AgPO3 (P21/c): calculated and measured properties

Volume: calculated: r2SCAN+rVV10 12.88 Å³/atom; r2SCAN 13.22 Å³/atom | expt.: 13.11 Å³/atom (diffraction)